r2SCAN meta-GGA run on orthorhombic Ca1 Ga5 Ni2 (Immm) finished: volume = 16 Å³ per atom
r2SCAN meta-GGA run on orthorhombic Ag1 Au4 Pt1 (Cmc2₁) finished: volume = 17 Å³ per atom
r2SCAN meta-GGA run on orthorhombic Mn (elemental manganese) (Cmcm) finished: volume = 15 Å³ per atom [measured: Mn (I-43m): volume 12.21 Å³/atom (298 K, diffraction)]
r2SCAN meta-GGA run on rhombohedral Al1 Np1 O3 (R3̄c) finished: volume = 11 Å³ per atom
r2SCAN+rVV10 run on monoclinic Ac1 Ba3 Sb3 (Cc) finished: volume = 40 Å³ per atom
r2SCAN meta-GGA run on tetragonal Au3 Mn2 (I4/mmm) finished: volume = 17 Å³ per atom
r2SCAN meta-GGA run on tetragonal Pd2 Sn2 Sr1 (I4/mmm) finished: volume = 24 Å³ per atom
r2SCAN meta-GGA run on SrMgZnSn2 (I-4m2) finished: volume = 26 Å³ per atom